r2SCAN gives Ti₃Pd₄Ag [Pmma] an electronic density of states near the Fermi level (within about 0.4 eV) of 0.708 states/eV per atom, a spin polarization near the Fermi level of 18.07 % and a maximum local spin moment of 0.697 μB.
r2SCAN predicts that NbNiB₂(001) surface [Pnma] (12.2 Å film) has a workfunction of 4.7 eV.
r2SCAN gives Ti₆Sn₂O(0001) surface [P3̄m1] (18.9 Å film) a surface energy of 1.9 J/m^2.
r2SCAN gives Nb₂VMo(110) surface [Fm3̄m] (6.7 Å film) a workfunction of 4.7 eV.
r2SCAN predicts that SrP₃ [C2/m] has a calculated VBM–CBM gap of 0.0 eV.
LDA predicts that CdGa₂GeO₆(001) surface [C2/c] (10.5 Å film) (remark: doubtful: it includes the strain energy of another functional's geometry) has a surface energy of 1.2 J/m^2.
mBEEF predicts that Hf(Au) in TiAu₄ [I4/m] (4.17% Hf) has an electronic density of states near the Fermi level (within about 0.4 eV) of 0.610 states/eV per atom.
r2SCAN gives the (11-20) surface of Co2Ag2Cu [R3m] (6.6 Å film) a net magnetization of 0.8 μB/atom.
r²SCAN+D3(BJ) gives Sb(Ge) in orthorhombic CuGeO₃ [Pmma] (12.5% Sb) (remark: not the ground state) a calculated width of the largest electronic gap close to E_F of 0.399 eV and a calculated ε(lowest unoccupied) − ε(highest occupied) of 0.168 eV. Measurements on undoped CuGeO3 (orthorhombic chain germanate, Pmma) find a band gap of 3.5 eV (optical absorption).
r2SCAN gives NbSn₂ [I4/mmm] an electronic density of states near the Fermi level (within about 0.2 eV) of 0.366 states/eV per atom and a mean Fermi velocity ⟨v_F⟩ of 6.205 10⁵ m/s.
HSE06 gives the (010) surface of SrYAuSe3 [P21/m] (10.2 Å film) a surface energy of 0.6 J/m^2.
PBEsol gives FeCu₂Al₄(0001) surface [R3̄m] (13.2 Å film) a mean distance to the closest neighbouring atom of 2.466 angstrom, a film thickness (nucleus to nucleus) of 11.46 angstrom and a smallest interatomic separation of 2.463 angstrom.